With DFT (r2SCAN), we obtain for Ca$_4$FeO$_5$(100) (space group I4/m, #87) (7.3 Å film) a net magnetization of 0.40 μB per atom.
With DFT-LDA, we obtain for a 2D slab of Mo$_5$Se$_8$Te$_2$ (space group Cm, #8) (2 layers) an E$_{vac}$ − E$_{CBM}$ of 3.95 eV.
Calculations on NiRhAl4 (space group P4/mmm) with MACE-MPA-0 (machine-learned potential) yield a Hill shear modulus of 42.92 GPa, a Young's modulus (Voigt–Reuss–Hill average) of 113.4 GPa, an E$_{mix}$ (ref. RhAl$_2$ and NiAl$_2$, both Fm$\bar{3}$m) of 3.692 meV/atom, a ν$_{VRH}$ of 0.321, a longitudinal wave velocity of the polycrystalline aggregate of 5.926 km s⁻¹ and a transverse wave speed c$_T$ in a polycrystalline solid of 3.045 km s⁻¹.
Calculations on Y6CSe3S2 (space group C2/m) with BEEF-vdW yield a near-Fermi-level density of states (DOS, window half-width ≈ 0.4 eV) of 0.365 states/eV per atom.
Calculations on a neutral B$_\text{Fe}$ center in calcite-type FeBO$_3$ (40-atom cell) with r2SCAN+rVV10 yield a M$_{tot}$ per cell of 5 μ_B and a maximum site-projected spin moment of 3.912 μ_B.
With DFT (PBEsol), we obtain for FePd$_2$Ni$_6$(100) (space group C2/m, #12) (10.2 Å film) a surface energy γ of 2.73 J/m².
Calculations on alpha-HGaO$_2$(010) (space group Pnma, #62) (7.4 Å film) with DFT (r2SCAN) yield a surface energy γ of 1.46 J/m².
Calculations on Ga2AlN2P (space group P3m1) with DFT (PBEsol) yield a near-Fermi-level density of states (DOS, window half-width ≈ 0.4 eV) of 0.100 states/eV per atom.
With DFT (PBEsol), we obtain for a thin (110)-oriented layer of K$_2$NiO$_2$ (about 11 Å thick) a net magnetization of 0.40 μB per atom.
With DFT (PBEsol), we obtain for a P$_\text{Cd}$ center in Cu$_2$CdSnTe$_4$ (space group I$\bar{4}$2m, #121) (1 in 4) a theoretical energy separation between the highest filled and lowest empty states of 0.000 eV.
Calculations on CaLaPTe(11$\bar{2}$0) (space group R3m, #160) (6.5 Å film) with DFT (r2SCAN) yield an E$_{vac}$ − E$_{CBM}$ of 2.92 eV.
With DFT (PBEsol), we obtain for VAlF$_5$(001) (space group Immm, #71) (11.3 Å film) an ionization potential (IP) of 5.34 eV.
Calculations on AsSeCl (space group C2/m, #12) with rVV10 yield a K$_0$ of 28 GPa.
Calculations on a Sb$_\text{Ge}$ center in TiIrGe (space group P$\bar{6}$m2, #187) (1 in 12) with DFT (r2SCAN) yield a near-Fermi-level density of states (DOS, window half-width ≈ 0.4 eV) of 0.603 states/eV per atom.
Calculations on Ge$_2$C(110) (space group I4$_1$/amd, #141) (11.0 Å film) with hybrid DFT (HSE06) (remark: doubtful: it includes the strain energy of another functional's geometry) yield a surface energy γ of 1.41 J/m².
With DFT (r2SCAN), we obtain for a thin (100)-oriented layer of YIr$_2$P$_2$ (about 8 Å thick (on the ordered crystal's own axes), with Co for the outermost Ir) a near-Fermi-level density of states (DOS, window half-width ≈ 0.2 eV) of 0.481 states/eV per atom.
Calculations on Sr$_2$BiSbO$_6$ (space group R3, #146) with hybrid DFT (HSE06) (remark: doubtful) yield a hole conductivity effective mass (directional harmonic mean) of 5.976 m₀.
Calculations on Co$_3$Cu$_4$ (space group I4mm, #107) with MEAM (force field) (remark: without LO-TO splitting) yield a top zone-centre optical mode of 232 cm^-1.
Calculations on Pb$_2$SSe(110) (space group I4$_1$/amd, #141) (8.5 Å film) with DFT (r2SCAN) yield a theoretical E$_g$ (direct) of 1.603 eV. Experimentally, bulk PbS0.5Se0.5 (alloy, Fm-3m) has a band gap of 0.33 eV (300 K).
With SG4, we obtain for a neutral V$_\text{Al}$ center in Ag$_5$Al$_4$ (space group I4/mmm, #139) (27-atom cell, Al-rich) (remark: doubtful: it includes the strain energy of another functional's geometry) an E$_{form}$ of 0.50 eV.
Calculations on the (001) surface of AmP (space group Fm-3m) (16.8 Å film) with DFT (PBEsol) yield an average distance from each atom to its closest neighbor of 2.796 angstrom, a geometric slab thickness excluding atomic radii of 14.02 angstrom and a shortest interatomic distance of 2.784 angstrom.
With SevenNet-l3i5 (machine-learned potential), we obtain for the (100) surface of Fe3Co (space group P4/nmm) (7.0 Å film) a surface energy γ of 2.83 J/m².
With DFT-LDA, we obtain for a Ta$_\text{W}$ center in a sheet of WSe$_2$ (1 in 12) (remark: doubtful) an E$_{vac}$ − E$_F$ of 5.54 eV.
With DFT (r2SCAN), we obtain for SrRhBi(010) (space group P2$_1$/m, #11) (11.3 Å film) an E$_{vac}$ − E$_F$ of 3.38 eV.